With rigid-ion Morse (force field), we obtain for rhombohedral BaTiO3 (R3m) (-3% biaxial strain in the (0001) plane) (remark: doubtful) a mean atomic volume of 12.2 Å³/atom. When unstrained BaTiO3 (R3m) is measured, the volume is 12.83 Å³/atom (diffraction). With PET-OMat-S (machine-learned potential), we obtain for cubic NiCo<sub>2</sub>Te<sub>4</sub> (Fd-3m) a mean atomic volume of 21.2 Å³/atom. With DFT-PBE, we obtain for a 2D slab of SnPt<sub>2</sub>S<sub>6</sub> a CBM depth below vacuum of 4.69 eV. Calculations on monoclinic MoTiSe<sub>3</sub>Te (P2<sub>1</sub>/m) (-1% uniaxial strain along [100]) with r²SCAN+rVV10 yield a density of electronic states g(E) within roughly 0.4 eV on either side of the Fermi level of 0.281 states/eV per atom. With r²SCAN+rVV10, we obtain for hexagonal CsCuI<sub>3</sub> (P6<sub>3</sub>/mmc) (remark: doubtful: it includes the strain energy of another functional's geometry) an enthalpy of formation of -1.01 eV per atom. With DFT-PBEsol, we obtain for α-titanium (+4.5% uniaxial strain along [11-20], other dimensions held) a mean NN distance of 2.847 Å, a shortest bond length from Ti to its first coordination sphere of 2.847 Å and a distance from Ti to its farthest first-shell neighbor of 3.027 Å. With DFT (LDA), we obtain for rhombohedral Mg<sub>2</sub>Ni<sub>3</sub>P (R-3m) (+1.5% uniaxial strain along [0001]) a computed band-gap energy of 0.00 eV. With WC, we obtain for monoclinic Co<sub>2</sub>ZnO<sub>3</sub> (C2/m) (no spin) (remark: doubtful: it includes the strain energy of another functional's geometry) an energy difference ΔE relative to the calculation started from ferromagnetic (FM) order of 324.8 meV per Co atom. With DFT-PBEsol, we obtain for AlWN2 (P-3m1) a mean atomic volume of 9.2 Å³/atom. With DFT-PBE, we obtain for cubic vanadium carbide a C44 of 193.8 GPa, a Poisson's ratio from the Hill-averaged bulk and shear moduli of 0.214, a longitudinal sound velocity v<sub>l</sub> (polycrystalline) of 10.11 km s⁻¹, a transverse wave speed c<sub>T</sub> in a polycrystalline solid of 6.096 km s⁻¹ and a Debye temperature (elastic) of 966.2 K. When it is measured, the Poisson's ratio is 0.22 (cubic). With PET-OMAD-S (machine-learned potential), we obtain for hexagonal perovskite cesium magnesium chloride (-1.5% biaxial strain in the (0001) plane) an energy relative to the unstrained structure of 1.527 meV atom⁻¹ and an avg. in-plane stress (+ = tension) of -0.621 GPa. With PET-OMAD-S (machine-learned potential), we obtain for orthorhombic tantalum pentoxide (Ta<sub>2</sub>O<sub>5</sub>) (Cmmm) (+1.6% biaxial strain in the (001) plane) (remark: without LO-TO splitting) a highest Γ-point phonon frequency of 765 cm-1. With DFT-r2SCAN, we obtain for cubic LaRh<sub>4</sub>Co<sub>3</sub>O<sub>12</sub> (Im-3) a net spin moment of 0.10 μB per atom. With PET-OMat-S (machine-learned potential), we obtain for monoclinic palladium diphosphide (PdP<sub>2</sub>) (C2/c) (+1% biaxial strain in the (001) plane) (remark: without LO-TO splitting) a highest Γ-point phonon frequency of 438 cm-1. Calculations on NbWTi2O8 (Pm) ((001) biaxial strain, ε = -0.5%) with DFT (LDA) yield a mean atomic volume of 10.6 Å³/atom. Calculations on MgSnH3 (Cmcm) (at 6 GPa) with DFT-PBE yield a density of electronic states g(E) within roughly 0.2 eV on either side of the Fermi level of 0.162 states/eV per atom.